Simulation summary

crystal, symmetry, case, theory, remark, result, lab value
ordered HgS0.5Se0.25Te0.25, I-4, -, r²SCAN, -, ΔHf -0.22 eV/atom, -
Ti2Te, I4/mmm, -, TM, -, DOS within ~0.2 eV of EF 0.727 states/eV per atom; average vF 3.955 10⁵ m/s, -
YTa3Al8, R3m, -, r²SCAN, -, density ρ 7.053 g/cm3; mean NN distance 2.704 angstrom; unit-cell parameter a 5.185 angstrom; length of lattice vector c 25.72 angstrom; mean bond length between the Ta site and its 16 nearest neighbours 3.073 angstrom, -
Cu2Al2SO3, Cm, -, r²SCAN, -, volume per atom 11.2 Å^3/atom, -
ordered Mg0.25Zn0.75S0.75Te0.25, Amm2, -, PBEsol, doubtful, ε∞ (isotropic average) 6.306; zero-frequency electronic refractive index (directional average) 2.511, -
rock-salt tin selenide, -, under uniaxial strain of -1.2% in the [110] direction, r²SCAN, -, calculated energy gap 0.00 eV, "unstrained SnSe (layered orthorhombic, Pnma): band gap 0.86 eV (298 K)"
half-Heusler TiCoSb, F-43m, -1% uniaxial strain along [110], r²SCAN, -, lowest ω_opt(Γ) (< 0 if imaginary) 235.9 1/cm; average κL at 300 K 25.48 W m-1 K-1; orientation-averaged phonon thermal conductivity at 300 K for isotopically pure material 26.21 W m-1 K-1, "unstrained TiCoSb (F-43m): thermal conductivity 19 W/(m K) (polycrystal, 295 K)"
TaZrWSi6, Fmm2, -, HSE12s, -, calculated energy gap 0.00 eV, -